DFT results

At the DFT-r2SCAN level, Sc₂MnTiO₆ [R3] shows an a of 5.250 Å and a unit cell dimension c of 14.12 Å.
According to DFT-r2SCAN, Cd substituting for Ga (site 1 of 4) in Ga₆P₅Sb [Cm] (site fraction 1/18) has an a of 6.842 Å, a lattice constant b of 11.77 Å, a unit cell dimension c of 6.908 Å, a doped-site bond distance d_avg, averaged over the 4 nearest neighbours of 2.545 Å and a relative change in volume per atom of 1.044 %.
According to DFT-r2SCAN, CoAg3Al3 [R3m] has an a of 2.857 Å, a unit cell dimension c of 46.35 Å, a ρ of 7.047 g/cm3, a mean nearest-neighbour distance of 2.687 Å and a smallest interatomic separation of 2.482 Å.
According to DFT-PBEsol, RhCo5Pt2 [I4/mmm] has an a of 5.205 Å and a unit cell dimension c of 7.193 Å.
According to DFT-PBEsol, Fe₃CoAl₄ [P4/mmm] has an a of 2.838 Å and a unit cell dimension c of 11.37 Å.
According to DFT-r2SCAN, Ge substituting for In (site 1 of 2) in Pt12PdIn3 [P4/mmm] (1 in 6) has an a of 3.990 Å, a unit cell dimension c of 15.89 Å, a doped-site bond distance d_avg, averaged over the 12 nearest neighbours of 2.800 Å and a relative change in volume per atom of -0.747 %.
According to DFT-r2SCAN, MgCu5 [C2/m] has an a of 8.223 Å, a lattice constant b of 3.687 Å, a unit cell dimension c of 5.184 Å, a ρ of 7.632 g/cm3, a mean nearest-neighbour distance of 2.530 Å and a conventional-cell β of 108.7 degrees.
At the DFT-r2SCAN level, P substituting for Te in CdZn2S2Te [Imm2] (1 in 5) shows an a of 3.933 Å, a lattice constant b of 12.35 Å, a unit cell dimension c of 5.785 Å, a doped-site bond distance d_avg, averaged over the 4 nearest neighbours of 2.450 Å and a relative change in volume per atom of -2.588 %.
According to DFT-r2SCAN, Sc₂TiNbGe₂ [P-4m2] has an a of 3.908 Å and a unit cell dimension c of 7.353 Å.
According to DFT-PBEsol, Fe₂Ni₅ [C2/m] has an a of 10.77 Å, a lattice constant b of 2.458 Å, a unit cell dimension c of 6.051 Å, a ρ of 9.063 g/cm3, a mean nearest-neighbour distance of 2.446 Å and a conventional-cell β of 112.1 degrees.
At the DFT-r2SCAN level, Sb substituting for Te in Cs₂TeO₃ [P3] (site fraction 1/6) shows an a of 6.816 Å, a unit cell dimension c of 7.985 Å, a doped-site bond distance d_avg, averaged over the 3 nearest neighbours of 1.899 Å and a relative change in volume per atom of 0.476 %.
At the DFT-PBEsol level, Mn₂Pd₄InSn [R-3m] shows an a of 4.465 Å and a unit cell dimension c of 21.86 Å.
According to DFT-r2SCAN, Ge substituting for Si (site 5 of 5) in 15R-SiC (site fraction 1/35) has an a of 3.083 Å, a unit cell dimension c of 37.83 Å, a doped-site bond distance d_avg, averaged over the 4 nearest neighbours of 1.960 Å and a relative change in volume per atom of 0.431 %.
According to DFT-r2SCAN, Ta substituting for Nb in HfNbMo2N4 [P3m1] (1 in 4) has an a of 2.968 Å, a unit cell dimension c of 11.07 Å, a doped-site bond distance d_avg, averaged over the 6 nearest neighbours of 2.190 Å and a relative change in volume per atom of -0.055 %.
According to DFT-r2SCAN, Nb substituting for Cr in CrN2 [P63/mmc] (1 in 18) has an a of 2.735 Å, a unit cell dimension c of 7.352 Å, a doped-site bond distance d_avg, averaged over the 6 nearest neighbours of 2.053 Å and a relative change in volume per atom of 1.971 %.
According to DFT-r2SCAN, Mg3AgCu2 [P4/mmm] has an a of 3.138 Å, a unit cell dimension c of 9.838 Å, a ρ of 5.278 g/cm3, a mean nearest-neighbour distance of 2.734 Å and a smallest interatomic separation of 2.700 Å.
At the DFT-PBEsol level, Co substituting for Ni (4-fold site) in Y2IrNi3Ga4 [C222] (1 in 9) shows an a of 5.736 Å, a lattice constant b of 5.746 Å, a unit cell dimension c of 9.765 Å, a doped-site bond distance d_avg, averaged over the 4 nearest neighbours of 2.408 Å and a relative change in volume per atom of 0.144 %.
According to DFT-r2SCAN, Zr₂MoN₃ [C2/m] has an a of 12.34 Å, a lattice constant b of 3.069 Å and a unit cell dimension c of 7.663 Å.
At the DFT-r2SCAN level, SrY₂Sn₉ [P4/mmm] shows an a of 4.798 Å and a unit cell dimension c of 13.94 Å.
At the DFT-HSE06 level, Te substituting for S in Al₂SSe₂ [I4₁md] (site fraction 1/6) shows an a of 7.035 Å, a unit cell dimension c of 11.20 Å, a doped-site bond distance d_avg, averaged over the 2 nearest neighbours of 2.541 Å and a relative change in volume per atom of 0.834 %.
According to DFT-r2SCAN, Ni substituting for Fe in FeB4 [Pnnm] (1 in 8) has an a of 4.547 Å, a lattice constant b of 5.252 Å, a unit cell dimension c of 2.986 Å, a doped-site bond distance d_avg, averaged over the 12 nearest neighbours of 2.158 Å and a relative change in volume per atom of 0.418 %.
According to DFT-r2SCAN, Li substituting for Pd (site 1 of 2) in D022 NbPd₃ (x_Li = 16.7%) has an a of 3.939 Å, a unit cell dimension c of 7.764 Å, a doped-site bond distance d_avg, averaged over the 12 nearest neighbours of 2.762 Å and a relative change in volume per atom of -1.369 %.
When NbPtGe (Pnma) is measured, a = 6.447, b = 3.927, c = 7.502 Å (powder XRD, on the paper's own axes). According to DFT-r2SCAN, NbPtGe [Pnma] has an a of 6.525 Å, a lattice constant b of 3.903 Å, a unit cell dimension c of 7.553 Å, a ρ of 12.45 g/cm3, a mean nearest-neighbour distance of 2.526 Å and a smallest interatomic separation of 2.440 Å.
According to DFT-r2SCAN, Ga substituting for Zn (site 1 of 2) in MgBeZn₂Te₄ [P3m1] (site fraction 1/8) has an a of 4.305 Å, a unit cell dimension c of 14.29 Å, a doped-site bond distance d_avg, averaged over the 4 nearest neighbours of 2.756 Å and a relative change in volume per atom of 1.094 %.
At the DFT-HSE06 level, MgCd7SSe7 [P3m1] shows an a of 4.310 Å and a unit cell dimension c of 28.07 Å.
At the DFT-PBEsol level, cubic perovskite KCdF₃ shows an a of 4.397 Å, a ρ of 4.073 g/cm3, a mean nearest-neighbour distance of 2.381 Å and a mean separation ⟨d⟩ between potassium and its 12 closest neighbors of 3.109 Å.
At the DFT-r2SCAN level, Ga₉Al₆P₃As₁₀Te₂ [P1] (near pair) shows an a of 6.990 Å, a lattice constant b of 9.882 Å and a unit cell dimension c of 10.73 Å.
According to DFT-r2SCAN, Ti₂TaB₆ [P6/mmm] has an a of 5.279 Å and a unit cell dimension c of 3.249 Å.
Measurements on Li3Ba2TaN4 (C2/c) find a = 11.294, b = 5.678, c = 11.35 Å (single crystal, 298 K, single-crystal X-ray diffraction, on the paper's own axes). According to DFT-HSE06, Li₃Ba₂TaN₄ [C2/c] has an a of 11.22 Å, a lattice constant b of 5.643 Å, a unit cell dimension c of 11.03 Å, a ρ of 5.783 g/cm3, a mean nearest-neighbour distance of 2.146 Å and a conventional-cell β of 118.9 degrees.
At the DFT-r2SCAN level, MnFe₂Ni [P-6m2] shows an a of 2.590 Å and a unit cell dimension c of 8.436 Å.
At the DFT-r2SCAN level, RbH₄VO₂F₄ [C2/c] shows an a of 11.95 Å, a lattice constant b of 6.289 Å and a unit cell dimension c of 9.136 Å.
According to DFT-HSE06, Bi substituting for Ge in RbGeFBr2 [P21/m] (1 in 6) has an a of 5.574 Å, a lattice constant b of 8.305 Å, a unit cell dimension c of 8.288 Å, a ⟨d_NN⟩ at the dopant site of 2.070 Å and a relative change in volume per atom of 1.361 %.